compound  space group  functional  remark  result  measured
AlGeTe  R-3m  Boltzmann equation in r2SCAN+D4  -  wave-like tunneling fraction of the lattice thermal conductivity at room temperature from the Boltzmann transport equation with r2SCAN 0.20 %; κ_l,avg (300 K, phonon BTE, r2SCAN) 19.97 W/(m·K); mean phonon Γ/ω (r2SCAN+vdW, 300 K) 0.4 %; lattice thermal conductivity along the least conductive direction at room temperature (BTE, r2SCAN) 1.73 W/(m·K); κ_lat anisotropy (most conductive over least conductive direction) at room temperature in r2SCAN with a dispersion correction 16.8  -
Ag2CdGeTe4  I-4  Boltzmann equation in r2SCAN  -  wave-like tunneling fraction of the lattice thermal conductivity at room temperature from the Boltzmann transport equation with r2SCAN 8.19 %; lattice thermal conductivity anisotropy κ_max/κ_min at room temperature (r2SCAN) 1.01; minimum over directions of the r2SCAN lattice thermal conductivity (LTC) at room temperature 1.07 W/(m·K); mean fractional phonon linewidth ⟨Γ/ω⟩ at room temperature from r²SCAN 5.0 %; κ_l,avg (300 K, phonon BTE, r2SCAN) 1.08 W/(m·K)  -
CdAlSbTe  R3m  Boltzmann equation in r2SCAN+rVV10  -  wave-like tunneling fraction of the lattice thermal conductivity at room temperature from the Boltzmann transport equation with r2SCAN 0.00 %; κ_L,max/κ_L,min at room temperature (r2SCAN, BTE) 1.40; lattice thermal conductivity along the least conductive direction at room temperature (BTE, r2SCAN) 6.47 W/(m·K); average phonon linewidth-to-frequency ratio at room temperature from the Boltzmann transport equation with r2SCAN 1.00 %; κ_l,avg (300 K, phonon BTE, r2SCAN) 8.18 W/(m·K)  -
ordered Mg0.25Cd0.5Zn0.25O  Imma  Boltzmann equation in r2SCAN  -  wave-like tunneling fraction of the lattice thermal conductivity at room temperature from the Boltzmann transport equation with r2SCAN 13.46 %; κ_L,max/κ_L,min at room temperature (r2SCAN, BTE) 1.13; lattice thermal conductivity along the least conductive direction at room temperature (BTE, r2SCAN) 4.70 W/(m·K); average phonon linewidth-to-frequency ratio at room temperature from the Boltzmann transport equation with r2SCAN 4.95 %; average lattice thermal conductivity at room temperature (r2SCAN) 4.98 W/(m·K)  -
wurtzite aluminum nitride  -  Boltzmann equation in r2SCAN  -  wave-like tunneling fraction of the lattice thermal conductivity at room temperature from the Boltzmann transport equation with r2SCAN 0.00 %; κ_L,max/κ_L,min at room temperature (r2SCAN, BTE) 1.11; lattice thermal conductivity along the least conductive direction at room temperature (BTE, r2SCAN) 308.51 W/(m·K); average phonon linewidth-to-frequency ratio at room temperature from the Boltzmann transport equation with r2SCAN 0.20 %; average lattice thermal conductivity at room temperature (r2SCAN) 330.56 W/(m·K)  thermal conductivity = 285 W/(m K) (295 K)
Y4CuS3  Cmmm  Boltzmann equation in r2SCAN  -  wave-like tunneling fraction of the lattice thermal conductivity at room temperature from the Boltzmann transport equation with r2SCAN 1.05 %; average phonon linewidth-to-frequency ratio at room temperature from the Boltzmann transport equation with r2SCAN 0.85 %  -
chalcopyrite copper aluminum disulfide  I-42d  Boltzmann equation in r2SCAN+rVV10  -  wave-like tunneling fraction of the lattice thermal conductivity at room temperature from the Boltzmann transport equation with r2SCAN 1.64 %; κ_L,max/κ_L,min at room temperature (r2SCAN, BTE) 1.08; lattice thermal conductivity along the least conductive direction at room temperature (BTE, r2SCAN) 7.16 W/(m·K); average phonon linewidth-to-frequency ratio at room temperature from the Boltzmann transport equation with r2SCAN 2.21 %; κ_l,avg (300 K, phonon BTE, r2SCAN) 7.53 W/(m·K)  -
Cu2MgSiSe4  I-42m  Boltzmann equation in r2SCAN  -  wave-like tunneling fraction of the lattice thermal conductivity at room temperature from the Boltzmann transport equation with r2SCAN 2.47 %; κ_L,max/κ_L,min at room temperature (r2SCAN, BTE) 1.22; lattice thermal conductivity along the least conductive direction at room temperature (BTE, r2SCAN) 4.07 W/(m·K); average phonon linewidth-to-frequency ratio at room temperature from the Boltzmann transport equation with r2SCAN 2.23 %; κ_l,avg (300 K, phonon BTE, r2SCAN) 4.66 W/(m·K)  -
ZnAlAsS  R3m  Boltzmann equation in r2SCAN  -  wave-like tunneling fraction of the lattice thermal conductivity at room temperature from the Boltzmann transport equation with r2SCAN 0.56 %; κ_L,max/κ_L,min at room temperature (r2SCAN, BTE) 1.00; lattice thermal conductivity along the least conductive direction at room temperature (BTE, r2SCAN) 17.53 W/(m·K); average phonon linewidth-to-frequency ratio at room temperature from the Boltzmann transport equation with r2SCAN 0.99 %; κ_l,avg (300 K, phonon BTE, r2SCAN) 17.55 W/(m·K)  -
γ-Ge3N4  Fd-3m  Boltzmann equation in r2SCAN  -  wave-like tunneling fraction of the lattice thermal conductivity at room temperature from the Boltzmann transport equation with r2SCAN 1.66 %; κ_L,max/κ_L,min at room temperature (r2SCAN, BTE) 1.00; minimum over directions of the r2SCAN lattice thermal conductivity (LTC) at room temperature 51.8 W/(m·K); average phonon linewidth-to-frequency ratio at room temperature from the Boltzmann transport equation with r2SCAN 0.74 %; κ_l,avg (300 K, phonon BTE, r2SCAN) 51.81 W/(m·K)  -
ordered CdTe0.75Se0.25  Pmm2  Boltzmann equation in r2SCAN+rVV10  -  wave-like tunneling fraction of the lattice thermal conductivity at room temperature from the Boltzmann transport equation with r2SCAN 3.05 %; κ_L,max/κ_L,min at room temperature (r2SCAN, BTE) 1.13; lattice thermal conductivity along the least conductive direction at room temperature (BTE, r2SCAN) 3.47 W/(m·K); average phonon linewidth-to-frequency ratio at room temperature from the Boltzmann transport equation with r2SCAN 3.10 %; average κ_lat (r2SCAN+vdW, 300 K) 3.66 W/(m·K)  -
lithium aluminum telluride  I-42d  Boltzmann equation in r2SCAN  -  wave-like tunneling fraction of the lattice thermal conductivity at room temperature from the Boltzmann transport equation with r2SCAN 1.31 %; κ_L,max/κ_L,min at room temperature (r2SCAN, BTE) 1.34; lattice thermal conductivity along the least conductive direction at room temperature (BTE, r2SCAN) 6.41 W/(m·K); average phonon linewidth-to-frequency ratio at room temperature from the Boltzmann transport equation with r2SCAN 1.13 %; κ_l,avg (300 K, phonon BTE, r2SCAN) 7.14 W/(m·K)  -
cubic zirconium oxysulfide  -  Boltzmann equation in r2SCAN  -  wave-like tunneling fraction of the lattice thermal conductivity at room temperature from the Boltzmann transport equation with r2SCAN 1.93 %; κ_L,max/κ_L,min at room temperature (r2SCAN, BTE) 1.00; lattice thermal conductivity along the least conductive direction at room temperature (BTE, r2SCAN) 9.13 W/(m·K); average phonon linewidth-to-frequency ratio at room temperature from the Boltzmann transport equation with r2SCAN 0.76 %; average lattice thermal conductivity at room temperature (r2SCAN) 9.13 W/(m·K)  -
LuBiS3  R3c  Boltzmann equation in r2SCAN  -  wave-like tunneling fraction of the lattice thermal conductivity at room temperature from the Boltzmann transport equation with r2SCAN 9.08 %; κ_L,max/κ_L,min at room temperature (r2SCAN, BTE) 1.19; lattice thermal conductivity along the least conductive direction at room temperature (BTE, r2SCAN) 2.26 W/(m·K); average phonon linewidth-to-frequency ratio at room temperature from the Boltzmann transport equation with r2SCAN 3.87 %; average lattice thermal conductivity at room temperature (r2SCAN) 2.4 W/(m·K)  -
ordered CdSnAs1.5P0.5  C2  Boltzmann equation in r2SCAN+rVV10  -  wave-like tunneling fraction of the lattice thermal conductivity at room temperature from the Boltzmann transport equation with r2SCAN 1.00 %; κ_L,max/κ_L,min at room temperature (r2SCAN, BTE) 1.10; lattice thermal conductivity along the least conductive direction at room temperature (BTE, r2SCAN) 7.80 W/(m·K); mean phonon Γ/ω (r2SCAN+vdW, 300 K) 1.3 %; κ_l,avg (300 K, phonon BTE, r2SCAN) 8.20 W/(m·K)  -
Mg2Ge3O8  C2/m  Boltzmann equation in r2SCAN  -  wave-like tunneling fraction of the lattice thermal conductivity at room temperature from the Boltzmann transport equation with r2SCAN 2.52 %; κ_L,max/κ_L,min at room temperature (r2SCAN, BTE) 1.71; lattice thermal conductivity along the least conductive direction at room temperature (BTE, r2SCAN) 14.28 W/(m·K); average phonon linewidth-to-frequency ratio at room temperature from the Boltzmann transport equation with r2SCAN 1.39 %; average lattice thermal conductivity at room temperature (r2SCAN) 19.04 W/(m·K)  -
Mg2CdO3  P-3m1  Boltzmann equation in r2SCAN  -  wave-like tunneling fraction of the lattice thermal conductivity at room temperature from the Boltzmann transport equation with r2SCAN 3.72 %; κ_L,max/κ_L,min at room temperature (r2SCAN, BTE) 1.46; lattice thermal conductivity along the least conductive direction at room temperature (BTE, r2SCAN) 8.01 W/(m·K); average phonon linewidth-to-frequency ratio at room temperature from the Boltzmann transport equation with r2SCAN 1.87 %; κ_l,avg (300 K, phonon BTE, r2SCAN) 10.45 W/(m·K)  -
AgZn2InTe4  I-42m  Boltzmann equation in r2SCAN  -  wave-like tunneling fraction of the lattice thermal conductivity at room temperature from the Boltzmann transport equation with r2SCAN 2.26 %; κ_L,max/κ_L,min at room temperature (r2SCAN, BTE) 1.07; lattice thermal conductivity along the least conductive direction at room temperature (BTE, r2SCAN) 3.63 W/(m·K); mean fractional phonon linewidth ⟨Γ/ω⟩ at room temperature from r²SCAN 1.7 %; κ_l,avg (300 K, phonon BTE, r2SCAN) 3.79 W/(m·K)  -
ordered CuIn0.5Al0.5Te2  I-4  Boltzmann equation in r2SCAN+rVV10  -  wave-like tunneling fraction of the lattice thermal conductivity at room temperature from the Boltzmann transport equation with r2SCAN 0.89 %; κ_L,max/κ_L,min at room temperature (r2SCAN, BTE) 1.07; lattice thermal conductivity along the least conductive direction at room temperature (BTE, r2SCAN) 7.88 W/(m·K); average phonon linewidth-to-frequency ratio at room temperature from the Boltzmann transport equation with r2SCAN 1.18 %; κ_l,avg (300 K, phonon BTE, r2SCAN) 8.27 W/(m·K)  -
ordered AlSb0.5P0.5  I-42d  Boltzmann equation in r2SCAN+rVV10  -  wave-like tunneling fraction of the lattice thermal conductivity at room temperature from the Boltzmann transport equation with r2SCAN 0.00 %; κ_L,max/κ_L,min at room temperature (r2SCAN, BTE) 1.08; lattice thermal conductivity along the least conductive direction at room temperature (BTE, r2SCAN) 30.23 W/(m·K); average phonon linewidth-to-frequency ratio at room temperature from the Boltzmann transport equation with r2SCAN 0.40 %; κ_l,avg (300 K, phonon BTE, r2SCAN) 31.93 W/(m·K)  -
CdInAlSe4  I-4  Boltzmann equation in r2SCAN+rVV10  -  wave-like tunneling fraction of the lattice thermal conductivity at room temperature from the Boltzmann transport equation with r2SCAN 1.45 %; κ_L,max/κ_L,min at room temperature (r2SCAN, BTE) 1.25; lattice thermal conductivity along the least conductive direction at room temperature (BTE, r2SCAN) 3.83 W/(m·K); average phonon linewidth-to-frequency ratio at room temperature from the Boltzmann transport equation with r2SCAN 1.35 %; average κ_lat (r2SCAN+vdW, 300 K) 4.16 W/(m·K)  -
aluminum monotelluride  P63/mmc  Boltzmann equation in r2SCAN+rVV10  relaxed again to a c axis 7% shorter than its try's  wave-like tunneling fraction of the lattice thermal conductivity at room temperature from the Boltzmann transport equation with r2SCAN 0.29 %; κ_L,max/κ_L,min at room temperature (r2SCAN, BTE) 13.76; lattice thermal conductivity along the least conductive direction at room temperature (BTE, r2SCAN) 1.78 W/(m·K); average phonon linewidth-to-frequency ratio at room temperature from the Boltzmann transport equation with r2SCAN 0.50 %; κ_l,avg (300 K, phonon BTE, r2SCAN) 16.89 W/(m·K)  -
ordered Mg0.75Zn0.25Se  P-43m  Boltzmann equation in r2SCAN+rVV10  -  wave-like tunneling fraction of the lattice thermal conductivity at room temperature from the Boltzmann transport equation with r2SCAN 1.02 %; κ_L,max/κ_L,min at room temperature (r2SCAN, BTE) 1.00; lattice thermal conductivity along the least conductive direction at room temperature (BTE, r2SCAN) 15.57 W/(m·K); average phonon linewidth-to-frequency ratio at room temperature from the Boltzmann transport equation with r2SCAN 0.72 %; κ_l,avg (300 K, phonon BTE, r2SCAN) 15.57 W/(m·K)  -
Pb2Y2O7  Fd-3m  Boltzmann equation in r2SCAN  -  wave-like tunneling fraction of the lattice thermal conductivity at room temperature from the Boltzmann transport equation with r2SCAN 11.00 %; κ_L,max/κ_L,min at room temperature (r2SCAN, BTE) 1.00; lattice thermal conductivity along the least conductive direction at room temperature (BTE, r2SCAN) 4.62 W/(m·K); mean fractional phonon linewidth ⟨Γ/ω⟩ at room temperature from r²SCAN 4.2 %; average lattice thermal conductivity at room temperature (r2SCAN) 4.62 W/(m·K)  -